Simulation summary

crystal & space group & case & theory & result & experiment \\
\hline
LuInS2 & R-3m & - & r2SCAN+rVV10 & low-frequency dielectric constant 42.2 & - \\
NaAg$_{2}$Sb & Cmcm & - & DFT (r2SCAN) & density 6.34 g/cm3; cohesion energy 2.55 eV atom⁻¹; N(E$_{F}$) 0.322 per eV per atom & - \\
Ca$_{2}$Pd$_{2}$Pt$_{2}$As$_{3}$ & I$\bar{4}$m2 & - & PBEsol, quasi-harmonic to first order & average linear thermal expansion coefficient from 300 to 1000 K calculated with PBEsol 10.1 10⁻⁶/K; PBEsol coefficient of linear thermal expansion (CLTE) at 300 K, averaged over the three axes 9.7 10⁻⁶/K; mode-averaged Grüneisen parameter at 300 K calculated with the PBEsol functional 1.55 & - \\
Zr$_{2}$PCl$_{2}$ & R$\bar{3}$m & - & optB86b-vdW & density 4.43 g/cm3; energy above the convex hull of competing phases 16 meV/atom; N(E$_{F}$) 0.28 per eV per atom & - \\
Mn2SeS & P4/nmm & - & DFT (r2SCAN) & E$_{f}$ -0.98 eV atom⁻¹ & - \\
WB & Pnma & compare: structure & DFT (PBEsol) & volume calculated with the PBEsol functional 10.29 Å3/atom; PBEsol formation enthalpy ΔH$_{f}$ at 0 K -0.396 eV atom⁻¹ & WB (I41/amd): volume 10.27 Å³/atom (diffraction); WB (tetragonal, I41/amd): formation enthalpy -66.1 kJ/mol (298 K) \\
ordered Cs$_{0.5}$Li$_{0.5}$AlSb & P3m1 & - & DFT (r2SCAN) & density 4.02 g/cm3; energy above the convex hull of competing phases 54 meV/atom; cohesion energy 2.86 eV atom⁻¹ & - \\
TlCoO2 & P21/m & - & r2SCAN with spin-orbit coupling & E$_{inv}$ (r2SCAN, negative for inverted bands) 0.92 eV & - \\
NaLi2BrCl2 & Cmc21 & - & DFT (r2SCAN) & maximum electromechanical coupling coefficient k_t² 17.0 %; maximum longitudinal piezoelectric coefficient d$_{33}$ 39.9 pC/N; largest e$_{33}$ over all crystal orientations 0.53 C/m2; largest thin-film transverse piezoelectric coefficient e31,f 0.53 C/m2; maximum piezoelectric voltage constant g$_{33}$ 503.3 mV m/N; maximum piezoelectric energy-harvesting FOM (e$_{31}$,f)²/(ε_0ε_r) 4.5 GPa & - \\
ordered Hf$_{0.5}$Ti$_{0.5}$Os & Fm$\bar{3}$m & - & DFT (r2SCAN) & phonon-limited resistivity at 300 K along the most conductive direction (r2SCAN) 5.66 uOhm cm; r2SCAN electrical resistivity anisotropy ratio (max/min) 1; electrical resistivity due to phonon scattering at 77 K, calculated with Ziman's formula and the r2SCAN functional 0.73 uOhm cm; r2SCAN phonon-limited TCR at 300 K 0.375 % per K; τ$_{Drude}$(300 K) 84.4 fs; Drude plasma frequency calculated with r2SCAN 3.20 eV & - \\
La$_{2}$TlH$_{2}$ & I4/mmm & - & DFT (r2SCAN) & density 7.48 g/cm3; energy above the convex hull of competing phases -33 meV/atom; cohesion energy 3.61 eV atom⁻¹; N(E$_{F}$) 0.33 per eV per atom & - \\
CsAu & P6$_{3}$/mmc & - & DFT (r2SCAN) & E$_{f}$ -0.36 eV atom⁻¹ & - \\
CaGeSb$_{2}$ & P4/mmm & - & DFT (r2SCAN) & width of the spectral range with hyperbolic behavior 0.00 eV; chroma C* 3; L* value 91; CIELAB a* 0.00; CIELAB b* 3; lowest of the three principal plasma energies 6.26 eV & - \\
Zn$_{2}$PCl & I$\bar{4}$2d & - & r2SCAN+rVV10 & net magnetization 0.00 μ_B/atom & - \\
NaPdTe & P4/nmm & - & DFT (r2SCAN) & E$_{f}$ -0.64 eV atom⁻¹ & - \\
Rb$_{2}$BeSe$_{2}$ & Ibam & - & r2SCAN+rVV10 & calculated electronic band gap 3.00 eV & - \\
ZrNBr & Pmmn & - & r2SCAN+rVV10 & energy separation between the highest and second-highest valence bands at the VBM k-point 0.50 eV; closest approach in energy of the next band to the lowest conduction band in the vicinity of the CBM 1.31 eV; minimum splitting between the top two valence bands near the VBM 0.50 eV; splitting between the spin-up and spin-down conduction band minima 0.00 eV; magnitude of the exchange splitting of the valence band edge 0.00 eV; mean in-plane effective mass of electrons m$_{e}$* 0.35 m_0 & - \\
Bi$_{5}$O$_{4}$S$_{2}$Cl$_{3}$ & I4mm & - & r2SCAN+rVV10 & E$_{f}$ -1.25 eV atom⁻¹ & - \\
KNa2CuO2 & C2/m & - & r2SCAN+rVV10 & net magnetization 0.00 μ_B/atom & - \\
Sn4Se3Cl2 & P-3m1 & - & r2SCAN+rVV10, averaged at 300 K & ⟨m$_{h}$*⟩ 0.43 m_0 & - \\
MgSn(BO$_{3}$)$_{2}$ & R$\bar{3}$ & - & DFT (r2SCAN) & clamped-ion dielectric permittivity ε(∞) 3.17; lowest Γ-point optical vibrational wavenumber 218 cm⁻¹; highest optical phonon frequency for q → 0 including the nonanalytic term 1413 cm⁻¹ & - \\
ScMn$_{2}$ Laves phase & - & no spin & DFT (r2SCAN) & V/N 13.6 Å3/atom & - \\
Sn$_{3}$(PO$_{4}$)$_{2}$ & P2$_{1}$/c & - & r2SCAN+rVV10 & V/N 15.6 Å3/atom & volume 16.85 Å³/atom (diffraction) \\
BaCdSbP & I4/mmm & - & HSE06 with spin-orbit coupling & E$_{inv}$ (HSE06, negative for inverted bands) 0.59 eV; E$_{g}$ (HSE06+SOC) 0.00 eV; topological energy gap from the HSE06 hybrid functional 0.00 eV & - \\
ordered Mg$_{0.5}$Zn$_{0.5}$SnO$_{3}$ & R3 & - & DFT (r2SCAN) & E$_{f}$ -2.03 eV atom⁻¹ & - \\
ZnAl$_{2}$S$_{4}$ & R$\bar{3}$m & - & r2SCAN+rVV10 & net magnetization 0.00 μ_B/atom & - \\
shandite-type Pd$_{3}$Pb$_{2}$S$_{2}$ & - & - & DFT (PBEsol) & maximum-to-minimum directional resistivity ratio 1.70; phonon-limited resistivity along the most conductive direction at 300 K 63.83 uOhm cm; square-wire resistivity ρ (w = 8 nm, T = 300 K) 137.7 uOhm cm; τ$_{Drude}$(300 K) 13.5 fs; DFT-PBEsol intraband plasma frequency 2.03 eV; Ziman resistivity ρ$_{e}$-ph at T = 77 K 18.26 uOhm cm & - \\
CaAuP & P6$_{3}$/mmc & - & DFT (r2SCAN) & E$_{f}$ -1.01 eV atom⁻¹ & - \\
ordered K$_{0.5}$Na$_{0.5}$HgBi & P$\bar{4}$m2 & - & DFT (r2SCAN) & V/N 31.4 Å3/atom & - \\
CdZr(BO$_{3}$)$_{2}$ & P312 & - & r2SCAN+rVV10 & V/N 11.0 Å3/atom & - \\
LaYCF & P-3m1 & - & DFT (r2SCAN) & phonon-limited resistivity at 300 K along the most conductive direction (r2SCAN) 151.09 uOhm cm; r2SCAN electrical resistivity anisotropy ratio (max/min) 3.98; electrical resistivity due to phonon scattering at 77 K, calculated with Ziman's formula and the r2SCAN functional 29.89 uOhm cm; r2SCAN phonon-limited TCR at 300 K 0.383 % per K; τ$_{Drude}$ (300 K, r2SCAN) 9.5 fs; Drude plasma frequency calculated with r2SCAN 1.60 eV & - \\
Th$_{3}$AlN & Cmcm & - & DFT (r2SCAN) & density 10.09 g/cm3; energy above the convex hull of competing phases 90 meV/atom; cohesion energy 6.00 eV atom⁻¹; N(E$_{F}$) 0.80 per eV per atom & - \\